crystal; space group; method; remark; result; measured
Bi2Sr5O2; P4/mmm; HSE06; -; calculated least direct gap 1.19 eV; -
triazidoheptazine; P6_3/m; HSE06; -; "calculated least direct gap 3.74 eV; density 1.50 g/cm³; energy above competing phases 455 meV/atom"; -
Th2CN4; P-3m1; HSE06; -; "calculated least direct gap 3.11 eV; density 7.76 g/cm³; energy above competing phases -175 meV/atom"; -
NbZrO4F; Cc; HSE06; -; "calculated least direct gap 4.82 eV; calculated band gap with spin-orbit coupling 4.75 eV"; -
Al4Mg3O9; Cmm2; HSE06; -; "calculated least direct gap 4.77 eV; density 3.03 g/cm³; energy above competing phases 182 meV/atom"; -
AlNaS2; I-42d; HSE06+D3; -; "calculated least direct gap 4.90 eV; density 2.22 g/cm³; energy above competing phases 37 meV/atom"; -
Ho6WO12; R-3; HSE06; 4f levels left out; calculated least direct gap 4.67 eV; -
EuTm2O4; Pnma; HSE06; 4f levels left out; calculated least direct gap 2.05 eV; -
cubic barium zirconate; -; HSE06; -; "calculated least direct gap 4.98 eV; calculated band gap with spin-orbit coupling 4.68 eV"; smallest direct gap = 5.3 eV (cubic perovskite, Gamma-Gamma), band gap = 5.3 eV (cubic perovskite)
BaTe2O6; Cmcm; r2SCANh; -; "calculated least direct gap 3.94 eV; calculated band gap with spin-orbit coupling 3.35 eV; density 6.17 g/cm³; energy above competing phases -21 meV/atom"; -
AgRb2PS4; P-1; HSE06+D3; -; "calculated least direct gap 3.49 eV; density 3.54 g/cm³; energy above competing phases 3 meV/atom"; band gap = 2.6 eV (298 K, diffuse reflectance)
magnesium germanium phosphide; I-42d; HSE06; -; calculated least direct gap 2.11 eV; MgGeP2 (sphalerite, F-43m): band gap = 2.0 eV
ordered CdSe0.25S0.75; Pmn2_1; HSEsol; -; "calculated least direct gap 1.94 eV; calculated band gap with spin-orbit coupling 1.89 eV; density 5.10 g/cm³; energy above competing phases 2 meV/atom"; -
LaMgB5O10; P21/c; HSE06; -; "calculated least direct gap 7.81 eV; calculated band gap with spin-orbit coupling 7.81 eV"; -
La2GaN3; C2/c; HSE06; -; calculated least direct gap 2.77 eV; -
MnRb3F7; P4/mbm; HSE06; -; "calculated least direct gap 4.38 eV; density 3.77 g/cm³; energy above competing phases 5 meV/atom"; -
In4K14O13; P2_1/c; HSE06; -; calculated least direct gap 3.35 eV; -
GaScZnO4; P4_122; HSE06; -; calculated least direct gap 5.06 eV; -
GeTa2O6; C2/c; r2SCAN+rVV10; -; calculated least direct gap 2.70 eV; -
CdGa4Sb4Se; R3m; HSE06; -; "calculated least direct gap 0.69 eV; density 5.48 g/cm³; energy above competing phases 7 meV/atom"; -
ordered Ba0.5Ca0.5TiO3; Amm2; HSE06; -; "calculated least direct gap 4.15 eV; density 5.03 g/cm³; energy above competing phases 29 meV/atom"; -
CdLi2GeO4; Pmn2_1; r2SCANh; -; "calculated least direct gap 4.14 eV; calculated band gap with spin-orbit coupling 3.98 eV; density 4.74 g/cm³; energy above competing phases -25 meV/atom"; -
wurtzite-stannite copper cadmium germanium sulfide; -; HSE06; -; calculated least direct gap 1.68 eV; band gap = 2.05 eV (orthorhombic)
2H-CuYO2; -; r2SCANh; -; "calculated least direct gap 3.78 eV; calculated band gap with spin-orbit coupling 3.68 eV; density 5.02 g/cm³; energy above competing phases 6 meV/atom"; CuYO2 (phase not stated): optical gap = 3.5 eV
PtAsP; P2_13; HSE06; -; "calculated least direct gap 1.82 eV; calculated band gap with spin-orbit coupling 1.16 eV"; -
Cd2K3SbO6; C2/m; HSE06; -; "calculated least direct gap 3.49 eV; calculated band gap with spin-orbit coupling 3.32 eV"; -
ordered Sr0.2Ca0.8O; R-3m; HSE06; -; "calculated least direct gap 5.42 eV; calculated band gap with spin-orbit coupling 5.05 eV; density 3.77 g/cm³; energy above competing phases 17 meV/atom"; -
ordered ZnSiSb0.5As1.5; C2; r²SCAN; -; calculated least direct gap 1.03 eV; -
α-Bi2O3; P21/c; HSE06; -; "calculated least direct gap 3.51 eV; calculated band gap with spin-orbit coupling 2.98 eV"; "band gap = 2.8 eV (approximate); Bi2O3 (β, tetragonal, P-421c): band gap = 2.58 eV"
CeHf3O8; P1; HSE06; -; "calculated least direct gap 3.73 eV; calculated band gap with spin-orbit coupling 3.54 eV"; -
Dy2Se2S; Immm; HSE06; 4f levels left out; "calculated least direct gap 2.28 eV; calculated band gap with spin-orbit coupling 1.67 eV"; -
In4Sc2O9; P-3c1; HSE06; -; calculated least direct gap 4.14 eV; -